Simulation summary

Crystal  Space group  Case  Method  Atomic volume [Å^3/atom]  measured
Ag<sub>2</sub>SiSeTe<sub>2</sub>  Cmc2<sub>1</sub>, #36  (100) plane strained biaxially by +1.6%  r2SCAN meta-GGA  28.7  -
Ni-Pt-Cu compound Ni<sub>3</sub>Pt<sub>4</sub>Cu  P4/mmm, #123  -  r2SCAN meta-GGA  13.2  -
Ag<sub>4</sub>InSn<sub>2</sub>Sb (silver indium tin antimonide)  I4/mmm, #139  -  HSE06 hybrid DFT  23.9  -
Sr2TaO4  I4/mmm  +3% uniaxial strain along [100]  DFT (PBEsol)  14.7  -
In<sub>2</sub>PAs  P4/mmm, #123  -  vdW-DF3-opt2  22.1  -
D019 MoIr<sub>3</sub>  -  -  PET-OMAD-S (machine-learned potential)  14.2  volume 14.29 Å³/atom (diffraction)
Ba<sub>3</sub>Mo<sub>2</sub>O<sub>9</sub> (barium molybdenum oxide)  R-3m, #166  -  PET-OMat-S (machine-learned potential)  14.7  -
TaPd6Al  P4/mmm  -1% uniaxial strain along [001]  PET-OMat-S (machine-learned potential)  15.2  -